{"compound": "Li4Cl3Br", "space_group": "C2/m", "system": "(010)-plane biaxial strain: -2.4%", "method": "GGA-PBEsol", "strain energy [meV per atom]": 4.971, "average in-plane normal stress (+ tensile, − compressive) [GPa]": -1.865}
{"compound": "Ir2Si", "space_group": "P63/mmc", "system": "at 5 GPa", "method": "DFT-LDA", "remark": "without LO-TO splitting", "highest phonon wavenumber at q = 0 (without LO–TO splitting) [cm^-1]": 383}
{"compound": "FeF2", "space_group": "P4_2/mnm", "expt.": "ordered moment 4.05 μB (rutile, powder, for Fe, neutron diffraction)", "method": "GGA-PBEsol", "remark": "not the ground state", "spin polarisation of the electronic states near the Fermi level [%]": -100, "maximum spin magnetic moment on a single atom [μB]": 3.668}
{"compound": "Y2Zr2O7 pyrochlore", "system": "(001)-plane biaxial strain: -1.6%", "method": "r2SCAN+rVV10", "strain energy [meV per atom]": 7.414, "average in-plane normal stress (+ tensile, − compressive) [GPa]": -5.907}